Calculated properties

When Ni2PtCoW2 (space group P4mm) is calculated with v2-sregTM, the magnetic moment is 0.22 μB/atom.
When ScSiGe (space group Cmcm) is calculated with GGA-PBEsol, the bulk elastic modulus is 91 GPa.
Experimentally, unstrained TaKO3 (Pm-3m) has a volume of 12.69 Å³/atom (298 K, diffraction). We ran r²SCAN on perovskite TaKO3 ((110) in-plane biaxial strain of -0.5%) and found that its mean atomic volume is 12.7 A^3/atom.
When TlCuPdZr (space group F-43m) is calculated with GGA-PBEsol, the calculated bandgap is 0.00 eV.
We ran MACE-MPA-0 (machine-learned potential) on Pd5Co3 (space group P4/mmm) and found that its mean atomic volume is 13.9 A^3/atom.
When Ga2ZrO5 (space group Cmcm) is calculated with HSE, the calculated bandgap is 5.24 eV.
When C5H5FIN (space group P21/m) is calculated with PET-MAD-S 1.6+D3(BJ) (machine-learned potential) (remark: doubtful: it relaxed to a cell whose proportions differ from the given one's by over 8%), the lowest zone-center optical phonon frequency (negative if imaginary) is 28.39 cm⁻¹.
We ran r²SCAN+D3(BJ) on delafossite ScCuO2 (space group R-3m) (remark: doubtful) and found that its directionally averaged hole effective mass (harmonic mean) is 0.952 m_0.
We ran HSE06+D3(BJ) on GaCl3 (space group P21/c) (under 8 GPa) and found that its calculated bandgap is 4.57 eV.
We ran HSE on Ruddlesden-Popper ZrBa2O4 (applied [001]–[100] shear of +4.5%) (remark: doubtful) and found that its electron effective mass is 0.54 m_0.
We ran SevenNet-0 (machine-learned potential) on RuYbS3 (space group Pnma) (remark: doubtful: it relaxed to a cell whose proportions differ from the given one's by over 8%) and found that its G_VRH is 33.35 GPa, its Young's modulus (Voigt–Reuss–Hill average) is 90.53 GPa, its Poisson's ratio νH in the Hill approximation is 0.357, its vL (polycrystal) is 4.594 km s⁻¹, its transverse sound velocity vt of the polycrystalline aggregate is 2.164 km s⁻¹ and its Debye temperature from elastic constants is 280.5 K.
We ran HISS+SOC on Hf2Pd3Au4 (space group C2/m) and found that its calculated bandgap is 0.00 eV.
When ordered Ta0.5Nb0.5Pd3 (space group P-6m2) is calculated with r²SCAN, the lattice constant a is 5.507 Å, the unit-cell edge length c is 4.648 Å, the density ρ is 12.41 g/cc and the mean nearest-neighbour distance is 2.736 Å.
When ordered In0.4Ga0.6N (space group R3m) (-0.5% strain applied along the [11-20] axis) is calculated with PET-MAD-S 1.6 (machine-learned potential), the mean atomic volume is 13.0 A^3/atom.
We ran r²SCAN on ordered Cd0.5Zn0.5SnO2 (space group Cmmm) and found that its calculated bandgap is 0.00 eV.
We ran GGA-PBEsol on Y2MnNi4As3 (space group P-4m2) and found that its density of states within about 0.2 eV of the Fermi energy is 0.632 states/eV per atom, its spin polarisation near the Fermi level is 1.70 %, its G_VRH is 56.62 GPa, its Young's modulus (Voigt–Reuss–Hill average) is 149.4 GPa, its c11 is 215.1 GPa and its c12 is 85.13 GPa.
When α-tetrathiafulvalene (C6H4S4) ((001) in-plane biaxial strain of +0.5%) is calculated with HSE06+D3(BJ), the calculated bandgap is 2.22 eV.
When In2MgSe2Te2 (space group C2) ((001) in-plane biaxial strain of -1.2%) is calculated with HSE, the calculated bandgap is 1.85 eV.
We ran GGA-PBEsol on ordered In0.25Al0.5Ga0.25Sb0.75As0.25 (space group Pm) ((001) in-plane biaxial strain of +2%) and found that its strain energy is 7.005 meV atom⁻¹ and its average in-plane normal stress (+ tensile, − compressive) is 1.906 GPa.
When ordered Al0.5Ga0.5N (space group P-3m1) is calculated with r²SCAN, the mean atomic volume is 8.8 A^3/atom.
As measured, Bi2Se3 (tetradymite, R-3m) has a band gap of 0.27 eV (298 K). When Bi2Se3 (space group P21/m) is calculated with PBEsol0, the calculated lowest direct band-gap energy E_dir is 2.084 eV and the median of the optical transition energies is 3.903 eV.
When ZnHg2SeTe2 (space group P3m1) (under 2 GPa) is calculated with GGA-PBEsol, the reflectivity at 589 nm is 36.90 %, the 589 nm refractive index is 3.482, the 193 nm refractive index is 1.492 and the imaginary part of the refractive index at 193 nm is 2.164.
When V2CrS4Se2 (space group P3m1) (+2.25% biaxial strain in the (0001) plane, other dimensions held) is calculated with r²SCAN+rVV10, the density of states within about 0.2 eV of the Fermi energy is 0.356 states/eV per atom, the spin polarisation near the Fermi level is 23.21 % and the largest atomic spin magnetic moment is 2.414 Bohr magnetons.
We ran HSE on ordered Cs0.4Na0.2Li0.4Br (space group P1) and found that its calculated bandgap is 5.44 eV.